Calculations on Hg6SeTe5 in P2/m, monoclinic with r²SCAN yield an atomic volume of 29.3 A^3/atom. With GGA-PBEsol, we obtain for Nb5C2N3 in R-3m, rhombohedral (ε_biax = -1.2% in the (0001) plane) an atomic volume of 10.6 A^3/atom. With rigid-ion Morse (force field), we obtain for Ca2ZrSnO6 in P4/mmm, tetragonal (at 7.5 GPa) an atomic volume of 13.0 A^3/atom. Calculations on Al5PAs4 in R3m with vdW-DF-cx yield an atomic volume of 22.9 A^3/atom. Calculations on Li2CdSnGe2 in R3m, rhombohedral with GGA-PBE yield an atomic volume of 22.3 A^3/atom. With Stillinger-Weber (force field), we obtain for Zn2SSe in Pmn21 (+1.6% biaxial strain in the (010) plane) an atomic volume of 21.8 A^3/atom. Calculations on HfPtS4 in P2/m, monoclinic (uniaxially strained by -3% along [001]) with MACE-MPA-0+D3(BJ) (machine-learned potential) yield an atomic volume of 19.6 A^3/atom. With PBE+D3(BJ), we obtain for ordered AlSe0.5S0.5 in P-6m2, hexagonal (remark: doubtful) an atomic volume of 23.0 A^3/atom. Calculations on TiTaNb2N4 in P4/mmm, tetragonal (at 4.5 GPa) with optB86b-vdW yield an atomic volume of 10.4 A^3/atom. With PET-OMAD-S (machine-learned potential), we obtain for Te4Se5 in P1, triclinic (P1 ordering, 67% unlike pairs) an atomic volume of 27.5 A^3/atom. Calculations on NbW4C5 in P-6m2, hexagonal with MACE-MPA-0 (machine-learned potential) yield an atomic volume of 10.5 A^3/atom. With PET-MAD-S 1.6 (machine-learned potential), we obtain for Ga2Al5P2As5 in R3m, rhombohedral (uniaxially strained by -3% along [1-100]) an atomic volume of 21.8 A^3/atom. With MACE-MPA-0 (machine-learned potential), we obtain for HfZr3O8 in P-42m an atomic volume of 11.7 A^3/atom. With MEAM (force field), we obtain for fcc Al an atomic volume of 16.5 A^3/atom. When it is measured, the volume is 16.41 Å³/atom (diffraction). With GGA-PBEsol, we obtain for PbZrO3 in Pm-3m (at 5 GPa) an atomic volume of 13.7 A^3/atom. In the lab, PbZrO3 (Pbam) at ambient pressure shows a volume of 14.25 Å³/atom (300 K, diffraction). With GGA-PBEsol, we obtain for Ga5AlAs5P in P3m1, trigonal an atomic volume of 22.2 A^3/atom.